First-principles data

| crystal | space group | system | method | result | experimental value |
|---|---|---|---|---|---|
| χ-WCo3 | - | no spin | PBEsol | volume 11 Å³/atom | WCo3 (P63/mmc): volume = 11.69 Å³/atom (diffraction) |
| La3RhTe2 | I4/mmm | - | r2SCAN | density 6.626 g/cm³; mean distance to the nearest neighbour 2.954 Å; lattice constant a 4.550 Å; lattice constant c 18.76 Å; mean distance from the Te site to its 6 nearest neighbours 3.304 Å | - |
| Sr2MgAsPO8 | R3m | - | r2SCAN | density 4.393 g/cm³; mean distance to the nearest neighbour 1.762 Å; lattice constant a 5.430 Å; lattice constant c 19.25 Å; mean distance from the Mg site to its 6 nearest neighbours 2.391 Å | - |
| Ni2Pd4Cu3In3 | P3m1 | - | LDA | density of states within about 0.4 eV of the Fermi level 0.570 states/eV per atom | - |